DFT results

According to DFT-HSE06, the (100) surface of La2Mn2O3Se2 in I4/mmm (8.1 Å film) (remark: not the ground state) has a computed E_g of 0.00 eV. As measured, bulk La2Mn2O3Se2 (I4/mmm) has an optical gap of 1.38 eV (powder, absorption onset).